Compound & Symmetry & System & Theory & Average volume per atom [A^3/atom] & expt. \\
\hline
Cs$_6$AuCuO$_2$ & P-6m2 & biaxially strained by -1% in the (0001) plane & MACE-MPA-0 (machine-learned potential) & 39 & - \\
HfCd$_2$ & P6$_3$/mmc & biaxially strained by -2% in the (0001) plane & PET-MAD-S 1.6 (machine-learned potential) & 20 & - \\
ZnSnPAs & Pmm2 & [010] axis strained uniaxially by +1% & PBE & 25 & - \\
Sc$_5$BN$_6$ & R32 & - & r2SCAN+rVV10 & 12 & - \\
NaLaPb$_2$O$_6$ & I-42m & - & MACE-MPA-0 (machine-learned potential) & 15 & - \\
RbO$_3$Cl & R3m & [1-100] axis strained uniaxially by +0.8% & PET-OMat-S (machine-learned potential) & 20 & unstrained RbO3Cl (R3m): volume = 17.51 Å³/atom (diffraction) \\
Li2Ga5 & P4/mbm & - & AM05 & 16 & - \\
Sr4RhSbO8 & C2/m & - & PBEsol & 14 & - \\
cubic SrSnO3 & Pm-3m & - & WC & 14 & SrSnO3 (Pnma): volume = 13.13 Å³/atom (diffraction) \\
tin(IV) oxide & C222$_1$ & - & PBE & 23 & SnO2 (P42/mnm): volume = 11.91 Å³/atom (diffraction) \\
ordered AlSb$_{0.25}$As$_{0.75}$ & P-43m & - & PBE & 25 & - \\
Co$_2$Pt$_3$Si$_{10}$ & I4/mmm & at a pressure of 6 GPa & PBEsol & 14 & - \\